Calculated properties

ordered In0.75Ga0.25Se (R3m, No. 160), +0.8% [11-20] uniaxial strain; rVV10 (remark: without LO-TO splitting); highest Γ-point phonon frequency: 240 cm⁻¹
CdI2-type TiTe2; r2SCAN+D3(BJ); volume per atom: 27.0 Å³ per atom; vs experiment: volume 26.76 Å³/atom (diffraction)
AuSrBaAs (F-43m, No. 216); DFT (PBEsol); calculated band gap Eg: 0.44 eV
4H-Ag, ε_biax = -1% in the (0001) plane; HSE06 hybrid DFT; volume per atom: 17.5 Å³ per atom; vs experiment: unstrained Ag (P63/mmc): volume 18.04 Å³/atom (diffraction)
Al3CoTi2 (R-3m, No. 166), P = 2 GPa; DFT-LDA; D(E) averaged from about 0.2 eV below to about 0.2 eV above EF: 1.052 states/eV per atom
LaYGeMoO8 (I-4, No. 82); r2SCAN+D3(BJ) (remark: doubtful); electron band mass: 2.77 m_0
Sc2Ba2O5 (C2/m, No. 12); DFT (PBEsol); crystal density: 5.080 g cm⁻³; average nearest-neighbor distance: 2.118 Å; cell parameter a: 11.68 Å; b lattice parameter: 4.195 Å; c-axis lattice parameter: 6.229 Å; lattice angle β of the conventional cell: 107.8 °
V4C3 (C2/m, No. 12); r2SCAN+SOC; calculated band gap Eg: 0.00 eV
tetragonal NbYO4; r2SCAN+D3(BJ); εs: 19.1
AuKCl2 (P63/mmc, No. 194); AM05; formation enthalpy: -1.05 eV/atom
AgPdNi3 (C2/c, No. 15); DFT-LDA (remark: doubtful: it includes the strain energy of another functional's geometry); formation enthalpy: 0.22 eV/atom
MgPd3Co2 (P-3m1); HSE06 hybrid DFT (remark: doubtful: the cell is unstable against strain in DFT); bulk modulus K: 134 GPa
NaKGe2H6 (Pm, No. 6); DFT (PBEsol); electron band mass: 0.38 m_0
HfCuSi2 (P4/nmm), +2.4% biaxial strain in the (001) plane; MGGAC; D(E) averaged from about 0.2 eV below to about 0.2 eV above EF: 0.403 states/eV per atom
Ga4PAs2Sb (R3m, No. 160); r2SCAN+D4 (remark: doubtful: the gap is so narrow that the bands may be crossed or inverted); calculated lowest direct band-gap energy E_dir: 0.116 eV
HfFeNiSi2 (I-4m2); HSE06 hybrid DFT (remark: without LO-TO splitting); highest Γ-point phonon frequency: 536 cm⁻¹
ZnSr2O2Br2 (C2/m, No. 12), ε_biax = -1% in the (100) plane; r2SCAN meta-GGA; largest O–ligand distance in the first coordination shell: 1.794 Å; relative change in the (100) interplanar spacing: 0.727 %
Tl2CdZnF6 (P4/mmm); SevenNet-0 (machine-learned potential); volume per atom: 16.6 Å³ per atom
VMoSi4C6 (P3m1); HISS; volume per atom: 10.7 Å³ per atom
CoFeRe (P3m1, No. 156); HSE06 hybrid DFT; D(E) averaged from about 0.2 eV below to about 0.2 eV above EF: 0.484 states/eV per atom; spin polarisation in the vicinity of the Fermi level: -27.61 %; maximum spin magnetic moment on a single atom: 3.387 μ_B
BaAl2SiSn (P3m1, No. 156); r2SCAN meta-GGA; D(E) averaged from about 0.2 eV below to about 0.2 eV above EF: 0.195 states/eV per atom; intraband plasma frequency ωp (isotropic average): 1.985 eV; in-plane Drude plasma frequency: 2.298 eV; ωp ∥ c: 1.121 eV; ⟨ρλ⟩ (orientational average): 60.10 10⁻¹⁶ Ω m²; product of resistivity and electron mean free path in the ab plane: 47.05 10⁻¹⁶ Ω m²
Mo2GaC MAX phase (P63/mmc), +2% biaxial strain in the (0001) plane, other dimensions held; MACE-MPA-0 (machine-learned potential) (remark: without LO-TO splitting); highest Γ-point phonon frequency: 384 cm⁻¹
SnAl2Te (I-42d, No. 122); r2SCAN meta-GGA (remark: doubtful); electron band mass: 0.33 m_0
Al5Zn3 (Cmmm, No. 65); PET-OMAD-S (machine-learned potential); formation enthalpy: 0.03 eV/atom
CoYH6 (R-3m, No. 166); RPA@r2SCAN; formation enthalpy: -0.31 eV/atom
Cu2LuLaO2Se2 (P4mm, No. 99), under uniaxial strain of -2.4% in the [100] direction, other dimensions fixed; HSE06 hybrid DFT; calculated band gap Eg: 2.18 eV
Al4PAs3 (Amm2); GFN1-xTB (tight binding); Voigt–Reuss–Hill shear modulus: 30.39 GPa; Young's modulus E in the Hill approximation: 79.45 GPa; Poisson's ratio νH in the Hill approximation: 0.307; HV (empirical estimate): 4.590 GPa; longitudinal acoustic velocity (polycrystalline average): 5.580 km/s; shear sound speed (polycrystalline): 2.945 km/s
CoGa2 (P4/mmm), -1% biaxial strain in the (110) plane; DFT (PBEsol); D(E) averaged from about 0.2 eV below to about 0.2 eV above EF: 0.534 states/eV per atom; ⟨vF⟩: 5.393 10⁵ m/s; intraband plasma frequency ωp (isotropic average): 5.902 eV; ⟨ρλ⟩ (orientational average): 9.077 10⁻¹⁶ Ω m²; E_strained − E_unstrained: 2.148 meV atom⁻¹; average of the two in-plane principal stresses (tension taken as positive): -2.438 GPa
Ba5In (P4/mmm), +2.4% biaxial strain in the (100) plane; TASK; D(E) averaged from about 0.2 eV below to about 0.2 eV above EF: 1.120 states/eV per atom
Nb4InC2Te (P-6m2); DFT (PBEsol); elastic tensor component C33: 285.7 GPa; elastic tensor component C44: 89.03 GPa; Poisson's ratio νH in the Hill approximation: 0.281; longitudinal acoustic velocity (polycrystalline average): 5.889 km/s; shear sound speed (polycrystalline): 3.250 km/s; ΘD (elastic): 431.5 K
BiVBaO6 (P312, No. 149); r2SCAN meta-GGA; lowest zone-center optical phonon frequency (negative if imaginary): -69.07 cm⁻¹; average ε∞: 5.223; directionally averaged long-wavelength refractive index: 2.285
AuTiZr2 (P4/mmm, No. 123), ε_biax = -1.6% in the (100) plane; r2SCAN meta-GGA; volume per atom: 19.7 Å³ per atom